Calculated properties

niobium platinum boride NbPt7B in P4/mcc, no. 124; r2SCAN+rVV10; formation energy -0.26 eV per atom
Cl3Ga8H3P8 in C2/m, no. 12; r2SCAN+rVV10; formation energy -0.58 eV per atom
Co-V-Ga compound Co2VGa in Fm-3m, no. 225; DFT-r2SCAN; formation energy -0.32 eV per atom [experimental value: formation enthalpy = -113 kJ/mol (at 298 K, by direct synthesis calorimetry)]
lanthanum bismuth scandium oxide LaBi7Sc8O24 in R3, no. 146; DFT-r2SCAN; formation energy -2.70 eV per atom
Mg2Ti2Ru in I4/mmm; SCAN; formation energy -0.25 eV per atom
Ca2GaO6Sb in R3, no. 146; r2SCAN+rVV10; formation energy -2.53 eV per atom
As2SeZn4 in I-42d, no. 122; r2SCAN+rVV10; formation energy -0.26 eV per atom
osmium beryllium silicide Os2BeSi2 in I4/mmm, no. 139; DFT-PBEsol; formation energy -0.41 eV per atom
Ni-Pd compound Ni5Pd3 in P4/mmm, no. 123; DFT-r2SCAN; formation energy 0.04 eV per atom
AlBMgO4 in P21, no. 4; DFT-r2SCAN; formation energy -2.99 eV per atom
barium zirconium aluminum telluride Ba4Zr4Al14Te in P4/mmm, no. 123; DFT-r2SCAN; formation energy -0.48 eV per atom
C32Cs6Te9 in Pmm2, no. 25; r2SCAN+rVV10; formation energy -0.25 eV per atom
BeSi2C2 in P3m1; DFT-r2SCAN; formation energy 0.04 eV per atom
Th-Pt-In compound ThPtIn in P-62m, no. 189; DFT-r2SCAN; formation energy -1.08 eV per atom
AlAuB4Cd4F28 in P-1, no. 2; r2SCAN+rVV10; formation energy -2.65 eV per atom
magnesium hafnium chromium boride Mg16Hf15CrB64 in P6/mmm, no. 191, non-spin-polarized; DFT-r2SCAN; formation energy -0.57 eV per atom
Al4Ir4NbPt2Sb2Ta5 in Amm2, no. 38; DFT-r2SCAN; formation energy -0.51 eV per atom
HfZnP2 in P3m1; DFT-r2SCAN; formation energy -0.76 eV per atom
Sc-Pt-Al compound ScPtAl in Imma, no. 74; DFT-r2SCAN; formation energy -1.12 eV per atom
Cr2HfInK2Se8 in C2/m, no. 12; DFT-r2SCAN; formation energy -1.03 eV per atom
CeFeO3 orthoferrite; r2SCAN+U; formation energy -2.82 eV per atom
RbTi2O4 in P-1; DFT-r2SCAN; formation energy -2.99 eV per atom
CuNiTeSe3O10 in P1; r2SCAN+U+rVV10; formation energy -0.94 eV per atom
Hf7Nb42Ge23 in Pm; DFT-r2SCAN; formation energy -0.52 eV per atom